Calculated properties

Within AM05, orthorhombic CrLaS3 (Pnma) is found to have a largest atomic spin magnetic moment of 3.030 μ_B.

The (001) surface of tetragonal Co3Fe4 (I4/mmm) (t_film = 9.8 Å) was studied in optPBE-vdW (remark: doubtful: it includes the strain energy of another functional's geometry), where its γ_surf equals 2.67 J m⁻².

Within LDA, lead on the hafnium site (PbHf) in 1T-HfTe2 (1-in-9 replacement) is found to have a density of states N(E) averaged over approximately EF ± 0.4 eV of 0.345 states/eV per atom.

Mo substituting for Si in SiN2 (Pa-3) (1 in 16) was studied in HSE06, where its lattice parameter a equals 4.461 angstrom, its average bond length at the dopant site (6 nearest neighbors) equals 2.031 angstrom and its relative variation of the volume per atom equals 2.743 %.

Within HSE06, the (100) surface of tetragonal RhCaSiN (P4/nmm) (t_film = 3.9 Å) is found to have a theoretical lowest direct band-gap energy E_dir of 0.651 eV.

Within LDA, rutile VO2 (P4_2/mnm) is found to have a density of states N(E) averaged over approximately EF ± 0.4 eV of 0.650 states/eV per atom, a spin polarization P close to the Fermi level of 49.82 % and a largest atomic spin magnetic moment of 0.924 μ_B.

Within HSE06, indium on the scandium site (InSc) (site 2 of 3) in orthorhombic Sc3Se2 (Pnma) (1-in-24 replacement) is found to have a density of states N(E) averaged over approximately EF ± 0.4 eV of 0.397 states/eV per atom.

Within PBEsol, tetragonal MoNbN (P4/nmm) is found to have a bulk elastic modulus of 312 GPa.

Within PBEsol, manganese on the chromium site (MnCr) in full-Heusler GaCo2Cr (1-in-8 replacement) is found to have a density of states N(E) averaged over approximately EF ± 0.4 eV of 0.932 states/eV per atom, a spin polarization P close to the Fermi level of 81.06 %, a net spin magnetization integrated over the cell of 25.11 μ_B and a largest atomic spin magnetic moment of 2.834 μ_B.

A neutral As vacancy in BaHfAs2 (R-3m) (28-atom cell, from the pure elements) was studied in r2SCAN, where its formation energy equals 3.21 eV.

The (11-20) surface of rhombohedral ordered ZnS0.2Se0.6Te0.2 (R3m) (t_film = 6.0 Å) was studied in PBEsol+D3(BJ) (remark: doubtful: it includes the strain energy of another functional's geometry), where its γ_surf equals 0.70 J m⁻².

Within r2SCAN+D3(BJ), the (100) surface of tetragonal SrCsCl3 (P4/mbm) (t_film = 11.6 Å) is found to have an ionization potential (IP) of 7.08 eV.

Within PBEsol, sulfur on the nitrogen site (S_N) (6-fold site) in orthorhombic VBa2N3 (Cmcm) (1-in-18 replacement) is found to have a ΔE_sub of 0.65 eV.

Within MS-PBEl, tetragonal Co2B (I4/mcm) is found to have a density of states N(E) averaged over approximately EF ± 0.4 eV of 0.638 states/eV per atom, a spin polarization P close to the Fermi level of -47.34 % and a largest atomic spin magnetic moment of 1.333 μ_B. In experiments on Co2B (I4/mcm), the ordered moment is 0.8 μB (tetragonal CuAl2-type, for Co).

Within PBEsol, the (001) surface of orthorhombic NiBaSi (Cmce) (t_film = 3.8 Å) is found to have an electron affinity (EA) of 3.93 eV.

Within r2SCAN+D3(BJ), a neutral sulfur monovacancy (VS) (next to 2 Cu and 1 S) in triclinic CuAgS6 (P-1) (supercell of 32 atoms) is found to have an average outward displacement of the defect's nearest neighbors of -0.650 angstrom and a maximum displacement of a host atom from its unrelaxed position of 1.672 angstrom.